Simulation summary

With PBE, we obtain for Os (P6₃/mmc, No. 194) (+2% biaxial strain in the (11-20) plane) a density of states within about 0.2 eV of the Fermi energy of 0.647 states/eV per atom, an average vF of 7.447 10⁵ m/s, an energy difference ΔE with respect to the unstrained lattice of 29.59 meV atom⁻¹ and a ⟨σ∥⟩ (tension positive) of 16.04 GPa.

Calculations on CdHgZn₃Te₅ (Cm, No. 8) (+3% uniaxial strain along [001]) with PBEsol yield a calculated band gap of 0.47 eV.

With PBE+U, we obtain for Ca₃NiTa₂O₉ (P-3m1, No. 164) a volume of 12.6 Å3/atom.

As measured, NaGdS2 (R-3m) has a saturation moment per atom of 1.8 μB (powder, 0.5 K, SQUID magnetometry). Calculations on NaGdS₂ (R-3m, No. 166) with r²SCAN yield a total magnetic moment per atom of 1.75 μB/atom.

With PBE, we obtain for RuNiAl₂ (P4/mmm, No. 123) a volume of 12.9 Å3/atom.

With PBE, we obtain for NiAgIn₄ (I422, No. 97) (+0.5% biaxial strain in the (001) plane) a density of states within about 0.2 eV of the Fermi energy of 0.499 states/eV per atom, an energy difference ΔE with respect to the unstrained lattice of 0.312 meV atom⁻¹ and a ⟨σ∥⟩ (tension positive) of 0.510 GPa.

With PET-OMAD-S (machine-learned potential), we obtain for IrPt₂Te₆ (C2/m, No. 12) an E_form of -0.34 eV atom⁻¹.

With PBE, we obtain for Sr2HfMnO6 (P4/mmm) (+4.5% uniaxial strain along [100]) (remark: not the ground state) a maximum local spin moment of 2.791 Bohr magnetons.

With PBEsol, we obtain for Li₂GaAlO₄ (Pc, No. 7) (+1% biaxial strain in the (001) plane) a first-shell O bond distance (max.) of 2.045 Å and a strain perpendicular to the (001) plane of -0.682 %.

With PBE+D3, we obtain for Ga₄PAs₂Sb (P1, No. 1) (P1 order with 60% unlike pairs) (remark: doubtful: it includes the strain energy of another functional's geometry) an E_form of -0.29 eV atom⁻¹.

With PBEsol, we obtain for ordered Ba₀.₅Sr₀.₅F₂ (P4/nmm, No. 129) a volume of 17.6 Å3/atom.

Calculations on Cd₂MgZnTe₄ (Aem2, No. 39) with PET-OMat-S (machine-learned potential) yield a modulus of rigidity (Hill average) of 14.54 GPa, an E_Hill of 38.42 GPa, a highest phonon frequency at q = 0 for the cell used in the calculation of 246.5 cm^-1, a total-energy difference E − E(ordered I-4) of 2.631 meV atom⁻¹, a Hill-averaged Poisson ratio of 0.322 and a longitudinal wave speed cL in a polycrystal of 3.316 km s⁻¹.